{"formula": "CaIrO3-type magnesium metagermanate", "case": "biaxially strained by -0.5% in the (100) plane", "xc": "HSE06", "calculated band-gap energy [eV]": 4.80, "measured": "unstrained MgGeO3 (Pbca): optical gap = 5.68 eV (polycrystal, 295 K, diffuse reflectance)"}
{"formula": "TiNbSn₂As₂", "sg": "P4mm", "xc": "PBEsol", "formation energy [eV atom⁻¹]": -0.25}
{"formula": "NbGaN₂", "sg": "P3m1", "xc": "rVV10", "calculated band-gap energy [eV]": 0.00}
{"formula": "ZnPt2In", "sg": "Pmm2", "case": "+1% biaxial strain in the (010) plane", "xc": "AM05", "atomic volume [Å³/atom]": 16.0}
{"formula": "YNi₂GeSb", "sg": "I4mm", "xc": "HSE06", "atomic volume [Å³/atom]": 17.5}
{"formula": "Sc₂Pt₄Cu₂B", "sg": "I4/mmm", "xc": "r2SCAN+SOC", "electronic density of states near the Fermi level (within about 0.2 eV) [states/eV per atom]": 0.524}
{"formula": "Ba2As2O7", "sg": "Imma", "xc": "HSE06", "calculated min. direct gap [eV]": 2.377}
{"formula": "K2CdTe2", "sg": "Ibam", "xc": "PET-MAD-S 1.6 (machine-learned potential)", "bulk modulus K [GPa]": 17}